DFT results

tetragonal Al1 As16 Mg8 Sn7 in I$\bar{4}$ by HSEsol => calculated E$_{gap}$ 0.00 eV
defect stannite ZnGa$_2$Se$_4$ in I$\bar{4}$2m by r2SCAN => r2SCAN-calculated ε$_{inf}$ 6.83
orthorhombic As1 In1 Te3 in Pnma by r²SCAN+rVV10 => incompressibility 24 GPa
ZrTi2O6 in P42/mnm, neutral Zr vacancy by r2SCAN => change in net magnetic moment per vacancy 0.00 μ_B
SmCu2Si2 in I4/mmm by r2SCAN => elongation of the Wulff polyhedron 1, flatness of the crystal's equilibrium form 1.194, largest {hkl} Wulff area fraction 51 %, weighted surface energy of the Wulff shape 1.49 J/m², nanoparticle formation energy (size 5 nm) -0.454 eV/atom, Wulff crystal sphericity 0.94
monoclinic Au2 Na1 Rb2 in C2/c by r2SCAN => incompressibility 15 GPa
Ga5As3Te3 in Pmm2 by HSE06 => calculated min. direct gap 0.41 eV, calculated fundamental gap including spin–orbit effects 0.36 eV
rhombohedral Ca3 Ge1 N3 in R$\bar{3}$ by r2SCAN => volumetric mass density 3.45 g/cm³, formation energy ΔE$_{cp}$ relative to the most competing phases -2 meV/atom, atomisation energy per atom 4.48 eV/atom
orthorhombic Al1 Si2 Y2 in Immm by r2SCAN => shear modulus 63 GPa, Young modulus 154 GPa
monoclinic Al2 O9 Y4 in P2$_1$/c, compare: mixture by PBEsol against the same mixture relaxed again => PBEsol decomposition energy ΔE$_{decomp}$ (compound minus competing-phase mixture) 43 meV/atom
tetragonal Be1 P2 Sn1 in I$\bar{4}$2d by an optimally tuned hybrid (PBE-based) => tuned percentage of short-range HF exchange 21.6 %, Wannier spread Ω of the orbital used for tuning 7.69 Å²
orthorhombic Lu3 O7 Ta1 in C222$_1$ by r2SCAN => ΔE$_f$ -3.66 eV/atom
orthorhombic Cs1 Lu1 S3 Zn1 in Cmcm by r²SCAN+rVV10 => volumetric mass density 5.03 g/cm³, formation energy ΔE$_{cp}$ relative to the most competing phases -24 meV/atom, atomisation energy per atom 4.48 eV/atom
alpha-TeO2 in P41212, Zn on Te's site by r²SCAN, against HSE06's band edges => defect acceptor level above the valence band edge 1.10 eV, deepest defect transition level, from the nearer of the VBM and CBM 1.10 eV, photon energy ħω_max at the maximum of the defect emission band 2.09 eV, classical capture barrier 1.02 eV
monoclinic Ag2 Mg1 S4 Si1 in Pc by HSE06 => calculated min. direct gap 3.25 eV, calculated fundamental gap including spin–orbit effects 3.12 eV, volumetric mass density 3.75 g/cm³, formation energy ΔE$_{cp}$ relative to the most competing phases -13 meV/atom
LaRuSiN in P4/nmm by r2SCAN => volumetric mass density 7.04 g/cm³, formation energy ΔE$_{cp}$ relative to the most competing phases -43 meV/atom, atomisation energy per atom 6.14 eV/atom, total density of states (TDOS) at E$_F$ 0.22 per eV per atom
monoclinic Cd1 K1 Na1 O2 in C2/m by r2SCAN => incompressibility 38 GPa
tetragonal As4 Ga2 Mg1 Si1 in I$\bar{4}$2m by an optimally tuned hybrid with spin-orbit coupling => calculated E$_{gap}$ 1.63 eV
tetragonal spinel LiZnNbO$_4$ by HSE06 => average volume per atom 11.1 Å³ per atom; vs measured: volume 11.07 Å³/atom (293 K, diffraction)
orthorhombic Ni1 P1 Sc2 in Amm2, (001) face by the study of adsorption in HSE06+D4 (starting from r²SCAN's structures) => H adsorption energy (HSE06+D4) -0.98 eV, E$_{ads}$ of CO (HSE06+D4) -2.08 eV, E$_{ads}$(H) − E$_{ads}$(CO) (HSE06+D4) 1.10 eV
tetragonal Ge1 Ta2 in I4/mmm by r2SCAN => shear modulus 99 GPa, Young modulus 254 GPa
cubic Fe31 Sr1 in Fm$\bar{3}$m by r2SCAN => calculated E$_{gap}$ 0.00 eV
triclinic Ba11 Bi9 O30 in P$\bar{1}$ by r2SCAN => volumetric mass density 7.67 g/cm³, formation energy ΔE$_{cp}$ relative to the most competing phases 3 meV/atom, atomisation energy per atom 4.60 eV/atom, total density of states (TDOS) at E$_F$ 0.14 per eV per atom
rhombohedral Bi1 O12 Sc6 in R$\bar{3}$ by r2SCAN => calculated E$_{gap}$ 0.00 eV